First-principles data

MACE-MPA-0 (machine-learned potential) gives orthorhombic Ni<sub>2</sub>CuSn [Ama2] ((001) biaxial strain, ε = -0.5%) a strain energy of 0.490 meV per atom and a direction-averaged in-plane stress σ<sub>ip</sub> (positive for tension) of -1.179 GPa.
DFT-PBEsol predicts that monoclinic CdHgZn<sub>3</sub>Te<sub>5</sub> [Cm] has an atomic volume of 30 Å³ per atom.
SevenNet-0 (machine-learned potential) gives orthorhombic BaSrZr<sub>2</sub>O<sub>6</sub> [Pmm2] a Voigt–Reuss–Hill shear modulus of 74.75 GPa, a Young's modulus (Voigt–Reuss–Hill average) of 191.1 GPa, a Hill-averaged Poisson ratio of 0.278, a longitudinal wave velocity of the polycrystalline aggregate of 6.638 km/s, a shear sound speed (polycrystalline) of 3.679 km/s and a Debye temperature from elastic constants of 493.2 K.
PBE+U predicts that rhombohedral MnNbVO<sub>6</sub> [R3] has a formation energy per atom of -2.4 eV per atom.
DFT-r2SCAN gives orthorhombic Mg<sub>2</sub>SnSe<sub>3</sub> [Immm] a shear sound speed (polycrystalline) of 2.656 km/s and a Debye temperature from elastic constants of 308.7 K.
r²SCANh predicts that tetragonal Ba<sub>2</sub>TiZrO<sub>6</sub> [P4/mmm] (fixed Pb<sub>2</sub>TiZrO<sub>6</sub> cell) has a calculated energy band gap of 3.6 eV. Measurements on unstrained Ba2TiZrO6 (alloy, Pm-3m) find a band gap of 3.3 eV (diffuse reflectance).
SevenNet-0 (machine-learned potential) predicts that rhombohedral Bi<sub>2</sub>RuFeO<sub>6</sub> [R3] has an atomic volume of 13 Å³ per atom.
AM05 predicts that GeSi2O6 [C222] has an average electron effective mass of 0.56 mₑ.
DFT-PBEsol predicts that Co5Pd3 [C2/m] has a minimum first-shell coordination distance d<sub>min</sub> of Pd of 2.510 Å and a first-shell Pd bond distance (max.) of 2.667 Å.
PET-OMat-S (machine-learned potential) gives rhombohedral ordered Zr<sub>0.4</sub>Hf<sub>0.6</sub>N [R-3m] an atomic volume of 12 Å³ per atom.
PET-OMat-S (machine-learned potential) predicts that orthorhombic CoAuGe<sub>2</sub> [Pmn2<sub>1</sub>] (uniaxially strained by -4.5% along [100], zero transverse strain) has a strain energy of 14.98 meV per atom and a uniaxial stress (+ tensile, − compressive) of -6.976 GPa.
MACE-MPA-0 (machine-learned potential) gives tetragonal NiPd [P4mm] a formation energy per atom of 0.0 eV per atom.
LAK predicts that hexagonal Mo<sub>3</sub>C<sub>2</sub> [P6<sub>3</sub>/mmc] has a density of states within about 0.2 eV of the Fermi energy of 0.575 states/eV per atom.
PW91 predicts that a sheet of ScSbSe2Te (remark: doubtful) has a CBM depth below vacuum of 4.2 eV.
MACE-MPA-0 (machine-learned potential) predicts that tetragonal ordered AlP<sub>0.75</sub>As<sub>0.25</sub> [I-42m] ((001) biaxial strain, ε = -0.5%) has an atomic volume of 21 Å³ per atom.
HSE06@PBE gives ZnSiN2 [P3m1] (-0.8% uniaxial strain along [1-100]) a calculated minimum direct band gap of 2.224 eV.